Crystal & Space group & Functional & Result & experimental value \\
\hline
BaAlB4O8(OH)·H2O & C2/c & r²SCAN shifted to the HSE06 gap & refractive index at 4° from [001] at a wavelength of 589 nm 1.56; refractive index along the b axis at 589 nm 1.59; refractive index nearly perpendicular to (100) at a wavelength of 589 nm 1.62 & - \\
Ca2NiIrN2 & P42/mnm & r²SCAN & principal component of the electric field gradient at the calcium site -1.45 ×10²¹ V/m²; calcium electric field gradient (EFG) asymmetry parameter 0.00; magnitude of C_Q(Ca) 1.43 MHz; highest-frequency Ca NQR line 0.306 MHz; principal component of the electric field gradient at the nitrogen site -3.92 ×10²¹ V/m²; nitrogen electric field gradient (EFG) asymmetry parameter 0.09 & - \\
TiVGe & I4/mmm & r²SCAN & elastic constant C11 185 GPa; elastic constant C12 154 GPa; elastic constant C13 77.1 GPa; elastic constant C33 316 GPa; elastic constant C44 88.3 GPa; elastic constant C66 155 GPa & - \\
Cs3Ga3V4O16 & #2 & r²SCAN & occupation n_3d per V atom 2.9; occupied V 3d band center relative to the valence band maximum -3.19 eV; occupation n_2p per O atom 4.8; occupied O 2p band center relative to the valence band maximum -2.25 eV & - \\
CaNi4Ge6 & I-42m & r²SCAN & reflectance (λ = 450 nm) 57 %; reflectance (λ = 550 nm) 56 %; reflectance (λ = 633 nm) 54 %; reflectance (λ = 650 nm) 54 % & - \\
CaBe13 & #226 & r²SCAN & bulk modulus B 100 GPa & - \\
Ca2ZnSn2 & #12 & r²SCAN & volume 26.4 A^3/atom & - \\
TaRhZn & #194 & r²SCAN & shear modulus 64.9 GPa; E-modulus 177 GPa; Poisson's ratio ν 0.36; density 13.1 g/cm³; bulk modulus B 213 GPa; universal anisotropic index 1.2 & - \\
MgAl2S4 & Fd-3m & r²SCAN & volume 18.9 A^3/atom & MgAl2S4 (Pnma): volume 19.10 Å³/atom (diffraction) \\
Rb2Ni2TeO6 & #12 & HSE & calculated electronic band gap 4.11 eV & - \\
Cs3I2Cl & #164 & r²SCAN shifted to the HSE06 gap + SOC & E_onset (direct absorption, α = 1/μm) 4.82 eV; calculated E_onset − E_g 0.10 eV; E_onset (direct absorption, α = 10/μm) 5.36 eV; α_dir(589 nm) 0.00 per μm; photovoltaic efficiency limit of a 0.5 μm film from direct optical transitions 0.0 % & - \\
Pd7AgAu4 & #2 & r²SCAN & occupation n_4d per Pd atom 9.4; occupied Pd 4d band centre relative to E_F -2.03 eV; occupation n_4d per Ag atom 9.8; occupied Ag 4d band centre relative to E_F -4.03 eV; occupation n_5d per Au atom 9.7; occupied Au 5d band centre relative to E_F -3.91 eV & - \\